1. C$_{9}$H$_{27}$Si$_{3}$Sn [R32, rhombohedral]: r2SCAN+rVV10 gap slope with pressure 6.3 meV/GPa, calculated gap slope with log volume -0.03 eV, calculated least direct gap slope with log volume -0.61 eV, hydrostatic bulk modulus 5.3 GPa
2. CsEuBi [P4/nmm]: r2SCAN+rVV10 gap slope with pressure 166 meV/GPa, calculated gap slope with log volume -2.68 eV, calculated least direct gap slope with log volume -2.48 eV, log moment slope with log volume 0.00, hydrostatic bulk modulus 16.2 GPa
3. barium strontium zirconium oxide (BaSrZr$_{2}$O$_{6}$) [Cmmm, orthorhombic]: r²SCAN gap slope with pressure 10.4 meV/GPa, calculated gap slope with log volume -1.62 eV, calculated least direct gap slope with log volume -0.28 eV, hydrostatic bulk modulus 156 GPa
4. AgBF$_{5}$ [C2/c, monoclinic]: r²SCAN gap slope with pressure -4.9 meV/GPa, calculated gap slope with log volume 0.10 eV, calculated least direct gap slope with log volume 0.36 eV, log moment slope with log volume 0.36, hydrostatic bulk modulus 21.0 GPa
5. NbHTe$_{2}$ [R3m, rhombohedral]: r2SCAN+rVV10 gap slope with pressure -68.4 meV/GPa, calculated gap slope with log volume 2.26 eV, calculated least direct gap slope with log volume 2.04 eV, hydrostatic bulk modulus 33.0 GPa
6. chromium thorium selenide (CrThSe$_{3}$) [Pnma, orthorhombic]: r²SCAN gap slope with pressure -34.9 meV/GPa, calculated gap slope with log volume 2.36 eV, calculated least direct gap slope with log volume 1.95 eV, log moment slope with log volume 0.13, hydrostatic bulk modulus 67.7 GPa
7. SnSbAsSe [R3m, rhombohedral]: r2SCAN+rVV10 gap slope with pressure -445 meV/GPa, calculated gap slope with log volume 5.59 eV, hydrostatic bulk modulus 12.6 GPa
8. yttrium bismuth oxide (YBiO$_{4}$) [C2/c, monoclinic]: r²SCAN gap slope with pressure 17.4 meV/GPa, calculated gap slope with log volume -2.40 eV, calculated least direct gap slope with log volume -2.80 eV, hydrostatic bulk modulus 138 GPa
9. ZnCoSnO₄ [Imma, #74]: r2SCAN+U gap slope with pressure 14.9 meV/GPa, calculated gap slope with log volume -2.41 eV, calculated least direct gap slope with log volume -2.41 eV, log moment slope with log volume 0.07, hydrostatic bulk modulus 162 GPa
10. strontium phosphide (Sr$_{3}$P$_{14}$) [P2$_{1}$/c, monoclinic]: r²SCAN gap slope with pressure -86.3 meV/GPa, calculated gap slope with log volume 2.09 eV, calculated least direct gap slope with log volume 2.20 eV, hydrostatic bulk modulus 24.2 GPa
11. lanthanum molybdenum oxide (La$_{5}$Mo$_{4}$O$_{16}$) [P1, triclinic]: r2SCAN+U gap slope with pressure -13.8 meV/GPa, calculated gap slope with log volume 1.87 eV, calculated least direct gap slope with log volume 1.26 eV, log moment slope with log volume 1.41, hydrostatic bulk modulus 136 GPa
12. silver chromium selenide (AgCrSe$_{2}$) [P6$_{3}$/mmc, hexagonal]: r²SCAN gap slope with pressure -25.7 meV/GPa, calculated gap slope with log volume 1.46 eV, calculated least direct gap slope with log volume 3.76 eV, log moment slope with log volume 0.54, hydrostatic bulk modulus 56.8 GPa [experimental value: AgCrSe2 (R3m): bulk modulus 57.8 GPa (roughly, at room temperature, from ultrasonic speeds of sound)]
13. ZnSb$_{2}$O$_{3}$Cl$_{2}$ [Pnma, orthorhombic]: r2SCAN+rVV10 gap slope with pressure -34.6 meV/GPa, calculated gap slope with log volume 1.13 eV, calculated least direct gap slope with log volume 1.06 eV, hydrostatic bulk modulus 32.8 GPa
14. cubic MnKF$_{3}$: r2SCAN+U gap slope with pressure -14.9 meV/GPa, calculated gap slope with log volume 1.03 eV, calculated least direct gap slope with log volume 0.69 eV, log moment slope with log volume 0.08, hydrostatic bulk modulus 69.2 GPa [experimental value: bulk modulus 63.22 GPa (perovskite, single crystal, 298 K, isothermal, ultrasonic pulse)]
15. cesium technetium oxide (CsTcO$_{4}$) [Pnma, orthorhombic]: r²SCAN gap slope with pressure 8.5 meV/GPa, calculated gap slope with log volume -0.13 eV, calculated least direct gap slope with log volume -0.12 eV, hydrostatic bulk modulus 15.6 GPa
16. AlLi$_{4}$SbO$_{6}$ [C2, monoclinic]: r²SCAN gap slope with pressure 46.6 meV/GPa, calculated gap slope with log volume -5.22 eV, calculated least direct gap slope with log volume -5.07 eV, hydrostatic bulk modulus 112 GPa
17. InGeF7 [P21]: r²SCAN gap slope with pressure 113 meV/GPa, calculated gap slope with log volume -5.75 eV, calculated least direct gap slope with log volume -5.75 eV, hydrostatic bulk modulus 50.8 GPa
18. lithium phosphide (Li$_{3}$P$_{7}$) [P2$_{1}$2$_{1}$2$_{1}$, orthorhombic]: r²SCAN gap slope with pressure -51.9 meV/GPa, calculated gap slope with log volume 1.36 eV, calculated least direct gap slope with log volume 1.32 eV, hydrostatic bulk modulus 26.2 GPa
19. Tl3FeCl5 [I422]: r2SCAN+U+rVV10 gap slope with pressure -35.6 meV/GPa, calculated gap slope with log volume 0.85 eV, calculated least direct gap slope with log volume 1.03 eV, log moment slope with log volume 0.01, hydrostatic bulk modulus 23.7 GPa
20. PtSrGeO$_{6}$ [P$\bar{3}$1c, trigonal]: r²SCAN gap slope with pressure -6.1 meV/GPa, calculated gap slope with log volume 0.63 eV, calculated least direct gap slope with log volume 0.64 eV, log moment slope with log volume 0.19, hydrostatic bulk modulus 103 GPa
21. Ca$_{2}$(SO$_{3}$)$_{2}$·H$_{2}$O [Pbcn, orthorhombic]: r²SCAN gap slope with pressure 14.5 meV/GPa, calculated gap slope with log volume -0.80 eV, calculated least direct gap slope with log volume -0.96 eV, hydrostatic bulk modulus 55.1 GPa
22. wurtzite-stannite HgCu$_{2}$GeS$_{4}$ [Pmn2$_{1}$, orthorhombic]: r²SCAN gap slope with pressure 44.8 meV/GPa, calculated gap slope with log volume -3.37 eV, calculated least direct gap slope with log volume -3.37 eV, hydrostatic bulk modulus 75.4 GPa
23. lithium strontium ruthenium oxide (LiSr$_{3}$RuO$_{6}$) [R$\bar{3}$c, rhombohedral]: r²SCAN gap slope with pressure -9.4 meV/GPa, calculated gap slope with log volume 0.99 eV, calculated least direct gap slope with log volume 0.99 eV, log moment slope with log volume 0.11, hydrostatic bulk modulus 105 GPa
24. MgFe2PdO6 [R3]: r2SCAN+U gap slope with pressure 4.3 meV/GPa, calculated gap slope with log volume -0.87 eV, calculated least direct gap slope with log volume -0.79 eV, log moment slope with log volume 0.04, hydrostatic bulk modulus 200 GPa